DFT results

Formula	Symmetry	System	observed	Method	Volume [Å³ per atom]
ScGa7N8	Cm	-	-	r2SCAN	11.7
CsBSe3	P21/c	-	volume 28.56 Å³/atom (diffraction)	r²SCAN+rVV10	28.2
Ge2Te2S	Cmc21	-	-	r²SCAN+rVV10	25.6
SnCaCl4	C2/m	-	-	HSE06+D3	28.0
Ag2HgGeTe3S	Cm	-	-	HSE06+D3	28.0
AlSb7P8O32	Cm	-	-	rev-vdW-DF2	13.8
Ni6YSi4	P-6m2	-	-	r2SCAN	12.4
YSBr	Pmmn	-	-	r²SCAN+D4	29.7
Rh4Sc5La	P4/mmm	-	-	r²SCAN+rVV10	19.0
Pd20Te7	R-3	-	-	r²SCAN+rVV10	16.9
Ga8As7P	F-43m	-	-	HSE06	22.6
Mo5Ta7	P4/mmm	-	-	r2SCAN	16.9
W8Cu3Y4NaO32	C2	-	-	HSE06	12.5
MgV3O6	P1	-	-	r²SCAN+U	11.2
InSmS3	Pmc21	-	-	r2SCAN	23.3
Cu6GaO8	Fm-3m	-	-	r²SCANh	12.1
Ta16PdBa7O48	C2	no spin	-	B3LYP	16.1
Cu4La3Ge4	Immm	-	-	r2SCAN	20.2
Ni3Zr3Sb4	I-43d	-	volume 18.60 Å³/atom (295 K, diffraction)	r2SCAN	18.8
SnNiY	Pnma	-	volume 20.30 Å³/atom (diffraction)	r2SCAN	20.2
CuPdZr	I4mm	-	-	r2SCAN	16.3
TiAsTe	Immm	-	volume 20.00 Å³/atom (153 K, diffraction)	r2SCAN	20.3
Sn2In9Tl	P6/mmm	-	-	r²SCAN+rVV10	26.5
GaCo2Hf2	Immm	-	-	r2SCAN	15.6